Simulation summary

Formula  Symmetry  System  expt.  Theory  Remark  Result
Na₃In₂GaO₆  P3̄1m, trigonal  -  -  DD-PBE0  -  calculated band gap 4.85 eV
Pb₃Zn₂S₃Te₂  R3m, rhombohedral  -  -  vdW-DF  doubtful: it includes the strain energy of another functional's geometry  formation energy -0.49 eV/atom
Ba₂SnNbO₆  Fm3̄m, cubic  -  -  r2SCAN  -  density of states within about 0.2 eV of the Fermi level 0.173 states/eV per atom
ZrGaAl  Pmma, orthorhombic  -  -  PET-MAD-S 1.6 (machine-learned potential)  doubtful: it relaxed to a cell whose proportions differ from the given one's by over 8%  shear modulus (Hill average) 56.11 GPa; Young's modulus (Hill average) 143.2 GPa; Poisson's ratio (Hill average) 0.276; longitudinal speed of sound in a polycrystal 5.561 km/s; transverse speed of sound in a polycrystal 3.095 km/s; elastic Debye temperature 393.3 K
Ba₃Lu₄O₉  R3, rhombohedral  +2.4% biaxial strain in the (10-10) plane  unstrained Ba3Lu4O9 (R3): band gap = 5.64 eV (powder, diffuse reflectance)  B3PW91  -  calculated smallest direct gap 5.202 eV
InAl₃P₂As₂  Amm2, orthorhombic  +2.4% uniaxial strain along [100]  -  r2SCAN  -  longest distance from P to its first shell of neighbours 2.540 Å; mean transverse strain -0.613 %
TiZn₂Si  P4/mmm, tetragonal  +1% biaxial strain in the (001) plane  -  HSE06  -  volume 14.4 Å³/atom
Hf₂CrN  Immm, orthorhombic  -  -  PBEsol  -  bulk modulus 180 GPa
ordered ZrS₁.₅Te₀.₅  P3m1, trigonal  -  -  r2SCAN+rVV10  -  volume 24.8 Å³/atom
BeZn₃S₄  P4̄m2, tetragonal  -  -  PBEsol  -  elastic Debye temperature 407.3 K
Be2Zn2S3Se  Pm  -  -  PET-OMat-S (machine-learned potential)  -  bulk modulus 73 GPa
MgZn2HgTe4  Pm  -  -  r2SCAN  -  mean distance from the Zn site to its 4 nearest neighbours 2.684 Å
Ta₂Se  P4/nmm, tetragonal  -0.8% uniaxial strain along [110]  unstrained Ta2Se (P4/nmm): band gap = 0 eV (a metal, no gap)  HSE06+D3(BJ)  -  calculated band gap 0.00 eV
Sr4PbTe3Se2  Cm  -  -  PBEsol  -  volume 33.2 Å³/atom
IrCu8  I4/mmm  +1.5% uniaxial strain along [110], other dimensions held  -  HSE06  -  calculated band gap 0.00 eV
CaCuIn₂  Cmcm, orthorhombic  -  -  HSE06  -  calculated band gap 0.00 eV
AgAu5In2  I4/mmm  -  -  SOGGA  -  formation energy -0.13 eV/atom
ordered Mg₀.₅Hg₀.₅S  Cm, monoclinic  -  -  WC  doubtful: it includes the strain energy of another functional's geometry  formation energy -0.79 eV/atom
Fe₇Pt  Im3̄m, cubic  on the lattice of Fe7Ni  -  LDA  -  density of states within about 0.2 eV of the Fermi level 1.277 states/eV per atom; spin polarisation near the Fermi level -8.61 %; largest spin moment on one atom 2.020 μB
Na₂TiO₃  Imm2, orthorhombic  -  -  PBEsol  doubtful  hole mass (harmonic mean over directions) 1.731 m_e
Bi₃FeO  Pm3̄m, cubic  -  -  r2SCAN  not the ground state; doubtful; without LO-TO splitting  highest zone-center phonon 172 cm-1
B2S3  Cmc21  -  -  PBEsol  -  lowest optical phonon at the zone centre (negative if imaginary) 154.7 cm⁻¹; mean electronic relative permittivity 7.545; long-wavelength refractive index (mean over directions) 2.747
SrAuP  P6̄m2, hexagonal  -  -  LDA  -  density of states within about 0.2 eV of the Fermi level 0.273 states/eV per atom; mean Fermi velocity 3.929 10⁵ m/s
CdTiWO₆  P312, trigonal  -  -  LDA  -  volume 11.5 Å³/atom